formula; space group; case; method; volume [Å³/atom]; experiment
NiScLiSi; F4̄3m; +2.4% (001) biaxial strain; r²SCAN; 13.5; -
AlNaTe₂; I4̄2d; -; PET-MAD-S 1.6 (machine-learned potential); 33.8; -
YZrIr2Al; I-4m2; -1.2% uniaxial strain along [001]; vdW-DF-cx; 19.6; -
L10 PdMn; -; -; LDA; 13.5; volume 14.84 Å³/atom (diffraction)
BeSe; P4₂/mnm; +2% uniaxial strain parallel to [001]; GFN1-xTB (tight binding); 18.1; -
CdAuAgGeTe₄; I4̄; -; r2SCAN0; 31.5; -
fluorite-type Al₂Au; -; -; LAK; 18.4; volume 18.00 Å³/atom (diffraction)
MoTiCN; P6̄; -; r²SCAN; 10.8; -
YbCd2Sb2; P-3m1; -; r²SCAN; 28.4; -
Hg₃CdS₃Te; Pmn2₁; -; r2SCAN+SOC; 27.8; -
V₃TaGe₂C₂; P3m1; -; MACE-MPA-0 (machine-learned potential); 12.4; -
Au4Se4BrCl3; P1; -; PET-OMAD-S+D3(BJ) (machine-learned potential); 24.2; -
Pb₃Mg₂S₃Se₂; R3̄m; -1% (101̄0) biaxial strain; r²SCAN; 23.9; -
TeO₂; C2; -3% (100) biaxial strain; r²SCAN; 15.6; unstrained TeO2 (P41212): volume 14.66 Å³/atom (diffraction)
AlLiI₄; I4̄; -1% (100) biaxial strain; r2SCAN+D3(BJ)-ATM; 38.7; -
Bi₄SeTe₅; C2/m; -; r2SCAN+D3(BJ); 34.0; -
HfZrNbTe6; P3m1; -1.6% biaxial strain in the (0001) plane; r2SCAN+rVV10; 28.8; -
vacancy-ordered double perovskite ZrRb₂Cl₆; Fm3̄m; -; r2SCAN+rVV10; 28.1; volume 29.29 Å³/atom (diffraction)
In₂Cu₂MgS₅; Cm; +4.5% (010) biaxial strain; PET-OMAD-S+D3(BJ) (machine-learned potential); 21.5; -
W₂TiC₂; Immm; -; LDA; 11.4; -
CsK2P; Fm-3m; -; LDA; 30.6; -
Sn₄S₂SeTe; C2/m; -; optPBE-vdW; 28.1; -
Cs2SiClBr5; I4mm; -; r²SCAN; 34.1; -
NbLi₃Se₂Te₂; Cmm2; -; HSE; 33.7; -
WNbTa₂S₆; R3; -; r²SCAN; 17.7; -
4H-ZnS; -; -; vdW-DF3-opt1; 19.3; volume 19.81 Å³/atom (4-layer polytype, diffraction)
GaZn₂PN₄; I4̄; -; AM05; 10.6; -
BiPtLaO₆; P312; -; OFR2; 14.5; -
WTa; Cmmm; -; MS-PBEl; 16.6; -
MgAl2O4 spinel; Fd-3m; +1.6% uniaxial strain along [110]; PET-MAD-S 1.6 (machine-learned potential); 9.5; unstrained MgAl2O4 (Fd-3m): volume 9.87 Å³/atom (diffraction)
Y4CNS2; P2/m; -; PET-OMat-S (machine-learned potential); 18.3; -
NiRuMo₂; P4/mmm; -; PET-OMat-S (machine-learned potential); 13.9; -